Simulation summary

With PET-OMat-S (machine-learned potential), we obtain for CdAg₂SiSe₂Te₂ (Cm, #8) an isotropic aggregate V_S of 1.626 km/s and a Debye temperature Θ_D from the average sound velocity of 176.4 K.

Calculations on ordered InTe₀.₂₅S₀.₇₅ (C2/m, #12) (ordered Cm structure with 50% unlike-atom pairs) with PET-MAD-S 1.6 (machine-learned potential) yield an isotropic aggregate V_S of 1.772 km/s and a Debye temperature Θ_D from the average sound velocity of 195.2 K.

With MACE-MPA-0 (machine-learned potential), we obtain for Y₂SbTe (Fd3̄m, #227) an isotropic aggregate V_S of 2.262 km/s and a Debye temperature Θ_D from the average sound velocity of 241.8 K.

With HSE06, we obtain for Ni5AuIn2 (I4/mmm) (on the lattice of CoNi5In2) (remark: doubtful: it relaxed to a cell whose proportions differ from the given one's by over 8%) an isotropic aggregate V_S of 1.959 km/s and a Debye temperature Θ_D from the average sound velocity of 278.3 K.

With SevenNet-0 (machine-learned potential), we obtain for SnAg₂SrS₃Se (P2₁, #4) an isotropic aggregate V_S of 1.412 km/s and a Debye temperature Θ_D from the average sound velocity of 160.5 K.

Calculations on Au₂Ni (Cmcm, #63) with EAM (force field) yield an isotropic aggregate V_S of 1.480 km/s and a Debye temperature Θ_D from the average sound velocity of 201.4 K.

Calculations on ScNbO4 (Cmmm) with PBEsol yield an isotropic aggregate V_S of 4.409 km/s and a Debye temperature Θ_D from the average sound velocity of 644.4 K.

With LDA, we obtain for Na2SnBr4 (Cmmm) an isotropic aggregate V_S of 1.523 km/s and a Debye temperature Θ_D from the average sound velocity of 166.3 K.

Calculations on AgLi₂NaI₄ (Ama2, #40) with PET-MAD-S 1.6+D3(BJ) (machine-learned potential) yield an isotropic aggregate V_S of 0.818 km/s and a Debye temperature Θ_D from the average sound velocity of 84.88 K.

With r²SCAN, we obtain for Ir₃PuB₂ (P6/mmm, #191) an isotropic aggregate V_S of 2.915 km/s and a Debye temperature Θ_D from the average sound velocity of 405.6 K.

Calculations on sphalerite-type CdSe with r²SCAN+D3(BJ) yield an isotropic aggregate V_S of 1.627 km/s and a Debye temperature Θ_D from the average sound velocity of 179.0 K. Experiment gives CdSe (P63mc) a transverse speed of sound of 1.622 km/s (polycrystal, 295 K, ultrasonic pulse-echo) and a Debye temperature of 181 K.

With EAM (force field), we obtain for NiPdPtFe₅ (Immm, #71) an isotropic aggregate V_S of 1.968 km/s and a Debye temperature Θ_D from the average sound velocity of 287.2 K.

Calculations on RuMn (P4/mmm) with PBEsol yield an isotropic aggregate V_S of 3.926 km/s and a Debye temperature Θ_D from the average sound velocity of 563.0 K.

Calculations on CoLi₄N₂ (Immm, #71) with PBEsol yield an isotropic aggregate V_S of 3.511 km/s and a Debye temperature Θ_D from the average sound velocity of 511.4 K.

With r²SCAN, we obtain for ordered HgIn₀.₅Al₀.₅Cl₂ (Cm, #8) an isotropic aggregate V_S of 0.747 km/s and a Debye temperature Θ_D from the average sound velocity of 79.34 K.

Calculations on Ni₁₂Pd₃Mn (P4/mmm, #123) with PBEsol yield an isotropic aggregate V_S of 3.089 km/s and a Debye temperature Θ_D from the average sound velocity of 457.2 K.